Computed values

1. Hg₅MgS₆ [C222, no. 21]: PBEsol+D3 (remark: doubtful: the gap is so narrow that the bands may be inverted) electron effective mass 0.04 m₀
2. AlGa₂B₂P₅ [R3m, no. 160], +1% [0001] uniaxial strain: DFT-r2SCAN theoretical minimum vertical band gap 1.096 eV
3. Rh₄SmLaSi₄ [Cmmm, no. 65], -0.5% equibiaxial strain in (010): DFT-PBEsol atomic volume 17 Å3/atom
4. CrCaO₂ [P4/mmm, no. 123], at the lattice parameters of CaCuO₂: DFT-PBEsol magnetic moment per atom 0.7 μB per atom
5. Zn₂Pd₃Nb [P4/mmm, no. 123]: PET-OMat-S (machine-learned potential) (remark: without LO-TO splitting) highest phonon wavenumber at q = 0 (without LO–TO splitting) 201 cm^-1
6. IrMn [P4/mmm]: rMS-RPBEl atomic volume 13 Å3/atom [measured: volume = 13.53 Å³/atom (diffraction)]
7. Zn₂CdNi₂Se₅ [I-4m2, no. 119]: PET-OMat-S (machine-learned potential) K0 62 GPa
8. PtNbSSe₃ [P3m1, no. 156]: HSE06+D3(BJ) theoretical electronic band gap 0.0 eV
9. Cu₃Ti₂ [P4/nmm, no. 129], +3.6% equibiaxial strain in (001): DFT-PBEsol atomic volume 14 Å3/atom [measured: unstrained Cu3Ti2 (P4/nmm): volume = 13.67 Å³/atom (diffraction)]
10. Ga₃Nb₂ [P-1, no. 2]: DFT-r2SCAN near-Fermi-level density of states (DOS, window half-width ≈ 0.2 eV) 0.372 states/eV per atom
11. nitrogen dioxide [P-1, no. 2], at 6 GPa: HSE06+D3 (remark: doubtful) harmonic mean of the directional hole effective masses 1.284 m₀
12. TaPbNO₂ [P4mm, no. 99], at the lattice parameters of CaTaNO₂: TASK harmonic mean of the directional hole effective masses 0.376 m₀
13. Ni₃HoB₂ [P6/mmm, no. 191]: MGGAC (remark: not the ground state) spin polarization around the Fermi energy -61.72 %, highest spin magnetic moment among all atomic sites 3.632 μB
14. Pd₂Ba₃P₄ [C2/m, no. 12]: DFT-PBEsol lowest q = 0 optical phonon frequency ν_opt (minus sign if imaginary) 69.41 cm^-1
15. Li₂Mg₂Ca₃P₄ [P-3m1, no. 164]: DFT-r2SCAN strong optical absorption onset E_onset at 10 μm⁻¹ 2.690 eV, reflectivity R(λ = 589 nm) 27.00 %, 589 nm refractive index 3.163, imaginary part of the refractive index at 589 nm 0.000, 193 nm refractive index 1.511, imaginary part of the refractive index at 193 nm 2.260
16. WTa₃B₃ [R3m, no. 160], +1.5% [0001] uniaxial strain: DFT-r2SCAN cell parameter a 3.201 Å, cell length c 30.68 Å, D_calc 13.89 g cm⁻³, average nearest-neighbour interatomic distance 2.235 Å, minimum distance from Ta to its nearest neighbors 2.233 Å, maximum first-shell Ta–neighbour separation r_max 2.293 Å
17. CdZnSe₄ [P2₁/c, no. 14], +2.25% shear deformation between [001] and [010]: DFT-HSE06 theoretical electronic band gap 1.6 eV
18. GdMnRuGe2 [I-4m2], +2% biaxial strain in the (001) plane: DFT-PBEsol magnetic moment per atom 0.9 μB per atom
19. tin dioxide [P6₂22, no. 180]: GW (G₀W₀@r²SCAN) theoretical minimum vertical band gap 4.608 eV [measured: SnO2 (P42/mnm): band gap = 3.5 eV (n-type electrode)]
20. GaAlCu₂O₄ [R-3m, no. 166]: GAM c33 433.1 GPa, c44 30.28 GPa, Poisson's ratio from the Hill-averaged bulk and shear moduli 0.310, polycrystalline longitudinal sound velocity 6.524 km/s, polycrystalline shear wave velocity 3.426 km/s, elastic-constant Debye temperature TD 510.2 K
21. Sn₂Cd₂AsSb₃ [C2, no. 5], -1.5% equibiaxial strain in (100): r²SCANh theoretical minimum vertical band gap 0.222 eV
22. BiN9 [R-3]: vdW-DF3-opt1 theoretical electronic band gap 2.8 eV
23. TlNa₂PS₄ [I-42m, no. 121]: DFT-HSE06 (remark: doubtful) harmonic mean of the directional hole effective masses 0.731 m₀
24. MgSn₂O₃ [Pmn2₁, no. 31], +2% equibiaxial strain in (001): r²SCANh (remark: doubtful) 589 nm refractive index 2.516